Computed values

CsPrS2 (R-3m, no. 166) / DFT-PBEsol / V/N: 30.0 Å³/atom
MgSiN2 (Cm) / GW (G₀W₀@HSE06) / theoretical VBM–CBM gap: 4.38 eV [measured: MgSiN2 (wurtzite-type superstructure, orthorhombic, Pna21): band gap 5.6 eV (powder, X-ray absorption and emission spectroscopy)]
Eu5P6Pb2 (Pbam, no. 55) / PBE+U / E_f: -0.77 eV per atom
C4F6 (R-3m, no. 166), (0001) biaxial strain, ε_∥ = +3%, ε_⊥ = 0 / HSE06+D3 / theoretical VBM–CBM gap: 7.75 eV
PtRh3Sr2 (R-3m, no. 166), under 2.5 GPa / PBEsol+DMFT / highest long-lived on-site d-electron moment in the paramagnetic (PM) phase: 0.127 μB / largest instantaneous d-electron local moment: 1.158 μB / quasiparticle mass enhancement: 1.240
VSnPtS6 (P3m1) / rev-vdW-DF2 / net magnetic moment μ: 0.12 μB per atom
ThCr2Si2-type LaCo2Si2 (I4/mmm) / DFT-r2SCAN / theoretical VBM–CBM gap: 0.00 eV
Ca2Zn6SiGe (Amm2) / PET-OMat-S (machine-learned potential) (remark: without LO-TO splitting) / highest-frequency Γ mode without LO–TO splitting: 317 1/cm